1. tetragonal Fe$_2$AlSi (iron aluminum silicide) (P4/mmm), (110)-oriented surface, 7.9 Å thick layer: GGA-PBEsol magnetization M 0.40 Bohr magnetons per atom
2. Ru$_2$Co$_5$ intermetallic, (0001)-oriented film, thickness ≈ 14 Å, indexed as {111} in the underlying cubic cell, Fe substituted for the outermost Ru: GGA-PBEsol magnetization M 1.93 Bohr magnetons per atom
3. Fe$_2$Co$_2$Ge (iron cobalt germanide), (0001)-oriented film, around 12 Å in thickness, indices relative to the ordered structure's axes: GAM magnetization M 1.72 Bohr magnetons per atom
4. LaIrCoO6 (P312), (11-20) surface, 5.0 Å film: HSE magnetization M 0.33 Bohr magnetons per atom
5. monoclinic K$_2$VBr$_6$ (potassium vanadium bromide) (C2/m), (001)-oriented surface, 11.8 Å thick layer: r2SCAN+D3(BJ)-ATM magnetization M 0.11 Bohr magnetons per atom
6. VO2 (Cmcm): r²SCAN magnetization M 0.33 Bohr magnetons per atom
7. trigonal CoPt intermetallic (P$\bar{3}$m1), (10$\bar{1}$0)-oriented surface, 6.9 Å thick layer: r²SCAN (remark: doubtful: the cells may differ in a second way, such as a distortion that only some of them made, so their differences needn't come from the stated change) magnetization M 1.18 Bohr magnetons per atom
8. tetragonal ZrMnGe$_2$ (zirconium manganese germanide) (P4/nmm), (101)-oriented surface, 10.4 Å thick layer: GGA-PBEsol magnetization M 0.54 Bohr magnetons per atom
9. Li2UN2 (P-3m1), (11-20) surface, 3.4 Å film: PBEsol+D4 magnetization M 0.36 Bohr magnetons per atom
10. monoclinic Zr$_2$FeSi$_2$ (zirconium iron silicide) (C2/m), (010)-oriented surface, 5.8 Å thick layer: GGA-PBEsol magnetization M 0.21 Bohr magnetons per atom
11. tetragonal TaVCrCo intermetallic (I4/mmm): LDA magnetization M 0.00 Bohr magnetons per atom
12. LaVN2 (P3121), (10-10) surface, 11.2 Å film: LDA magnetization M 0.00 Bohr magnetons per atom
13. tetragonal Fe$_4$Ir intermetallic (I4/m), (110)-oriented surface, 9.1 Å thick layer: r²SCAN magnetization M 2.51 Bohr magnetons per atom
14. monoclinic ordered CuBr$_{0.5}$Cl$_{1.5}$ (Pm): HSE06+D3(BJ) magnetization M 0.33 Bohr magnetons per atom
15. Ti3Pd4In2 (P-3m1), (10-10) surface, 15.4 Å film: WC magnetization M 0.12 Bohr magnetons per atom
16. monoclinic CoFePtNi intermetallic (P2/m): HSE magnetization M 1.60 Bohr magnetons per atom; vs observed: Fe0.25Co0.25Ni0.25Pt0.25 (alloy, Fm-3m): saturation moment per atom = 1.456 μB (50 K, isothermal magnetization curve)
17. Cr2O3, (010) film, about 8 Å thick, with Al for the outermost Cr: GGA-PBEsol magnetization M 0.60 Bohr magnetons per atom
18. Mn3Ge (Fm-3m): r2SCAN+rVV10 (remark: doubtful: the cells may be in different spin or electronic states, so their differences needn't come from the stated change) magnetization M 2.55 Bohr magnetons per atom; vs observed: Mn3Ge (D0_22, I4/mmm): saturation moment per atom = 0.23 μB (298 K, composition Mn3.4Ge)
19. rhombohedral NiCuF$_6$ (nickel copper fluoride) (R$\bar{3}$): HSE (remark: doubtful) magnetization M 0.12 Bohr magnetons per atom
20. ScCo2 (P63/mmc), (10-10) surface, 8.2 Å film: r2SCAN+rVV10 magnetization M 0.89 Bohr magnetons per atom
21. orthorhombic CaMnOS(100) surface (Cmc2$_1$), 5.6 Å thick layer: HISS (remark: not the ground state) magnetization M 1.25 Bohr magnetons per atom
22. orthorhombic Mn$_2$Sn$_3$Pb intermetallic (Fmm2): r²SCAN magnetization M 0.95 Bohr magnetons per atom
23. rhombohedral IrCo intermetallic (R$\bar{3}$m): HSE (remark: doubtful: the cells may be in different spin or electronic states, so their differences needn't come from the stated change) magnetization M 1.12 Bohr magnetons per atom
24. hexagonal NiCu$_3$ intermetallic (P$\bar{6}$m2): HSE (remark: doubtful: the run may have ended in a false, metastable or unconverged electronic or spin state) magnetization M 0.14 Bohr magnetons per atom
25. Fe2Ni10AsP (I4/mmm): HSE magnetization M 0.74 Bohr magnetons per atom
26. monoclinic Fe$_2$Pd$_8$Au intermetallic (C2/m), (110)-oriented surface, 11.2 Å thick layer: HSE magnetization M 0.86 Bohr magnetons per atom
27. hexagonal Ce$_2$In intermetallic (P6$_3$/mmc), (11$\bar{2}$0)-oriented surface, 5.4 Å thick layer: GGA-PBEsol (remark: doubtful) magnetization M 0.16 Bohr magnetons per atom
28. monoclinic NiC$_4$N$_2$H$_8$O$_4$ (C2/m): r²SCAN magnetization M 0.11 Bohr magnetons per atom
29. tetragonal Fe$_3$Co intermetallic (P4/nmm), (100)-oriented surface, 8.4 Å thick layer: r²SCAN magnetization M 2.64 Bohr magnetons per atom
30. tetragonal MnNi$_4$Si$_2$Ge$_4$ (I$\bar{4}$2m): GGA-PBEsol magnetization M 0.36 Bohr magnetons per atom
31. hexagonal CuAuO$_2$ (copper gold oxide) (P6$_3$/mmc): optPBE-vdW magnetization M 0.26 Bohr magnetons per atom
32. orthorhombic NaNiO$_2$ (sodium nickel oxide) (Pmmn), (100)-oriented surface, 4.2 Å thick layer: GGA-PBEsol magnetization M 0.20 Bohr magnetons per atom